Calculated properties

Within DFT-PBEsol, Be₂BO₃H [R3̄c, rhombohedral] (+1.5% isotropic strain within the (0001) plane) is found to have a calculated lowest direct bandgap of 5.979 eV.
Within DFT-HSE06, ZnLiNaTe₂ [P3m1, trigonal] (+3% biaxial strain parallel to (0001), zero out-of-plane strain) is found to have a calculated lowest direct bandgap of 1.564 eV, a directionally averaged hole effective mass (harmonic mean) of 0.431 mₑ, a strain energy E_s of 11.54 meV atom⁻¹ and a mean in-plane stress σ_∥ (positive = tensile) of 2.061 GPa.
C10H20N6NiO8S2 [P-1] (at 2 GPa) was studied in HSE06+D3(BJ) (remark: doubtful: the cell isn't fully relaxed), where its calculated lowest direct bandgap equals 3.755 eV.
cubic TiSrO₃ was studied in DFT-HSE06, where its calculated lowest direct bandgap equals 3.705 eV and its median photon energy hν for optical transitions equals 8.627 eV. Experiment gives TiSrO3 (Pm-3m) a smallest direct gap of 3.77 eV (cubic perovskite, single crystal, 300 K, spectroscopic ellipsometry).